DFT results

Ti2CN (R-3m); rev-vdW-DF2; V/N 10 Å³/atom
cubic Mg3As2 (No. 224), biaxial ε∥ = +0.8%, (001) plane; GGA-PBEsol; V/N 24 Å³/atom [lab value: unstrained Mg3As2 (Pn-3m): volume 22.70 Å³/atom (diffraction)]
Ti2TaNbCo8 (R3m), at 2.5 GPa; GGA-PBE; V/N 12 Å³/atom
ABW-type CsAlSiO4; MACE-MPA-0 (machine-learned potential); V/N 17 Å³/atom [lab value: volume 16.22 Å³/atom (diffraction)]
hexagonal TiSiC2 (No. 186); GGA-PBE; V/N 12 Å³/atom
rhombohedral LiAgO (No. 160); GGA-PBE; V/N 12 Å³/atom
hexagonal Ag4CuAl5 (No. 187), -0.75% [0001] uniaxial strain; GGA-PBEsol; V/N 16 Å³/atom
monoclinic HfPtS4 (No. 10), biaxial ε∥ = -2.4%, (100) plane; rev-vdW-DF2; V/N 20 Å³/atom
monoclinic Na3Bi2 (No. 15), +1.2% [100] uniaxial strain; GGA-PBEsol; V/N 30 Å³/atom
trigonal ordered GaSe0.75S0.25 (No. 156), biaxial ε∥ = +2%, (0001) plane; SevenNet-0+D3(BJ) (machine-learned potential); V/N 25 Å³/atom
Pd3Ag3Sn2 (Pmm2), -1.6% biaxial strain in the (100) plane; r²SCAN; V/N 17 Å³/atom
rhombohedral ordered AlP0.5As0.5 (No. 160), biaxial ε∥ = +2.4%, (0001) plane; GGA-PBEsol; V/N 22 Å³/atom
beta-Si3N4, initialized in the P63 phase; vdW-DF-C09; V/N 11 Å³/atom [lab value: volume 10.39 Å³/atom (150 K, diffraction)]
CrB-type CuZr, +2% [001] uniaxial strain; SevenNet-0 (machine-learned potential); V/N 18 Å³/atom
rutile SnO2; PBE+D3(BJ); V/N 13 Å³/atom [lab value: volume 11.92 Å³/atom (diffraction)]
η-AuSn4 (No. 68), biaxial ε∥ = -3.6%, (100) plane; GGA-PBE; V/N 25 Å³/atom [lab value: unstrained AuSn4 (Aea2): volume 24.84 Å³/atom (diffraction)]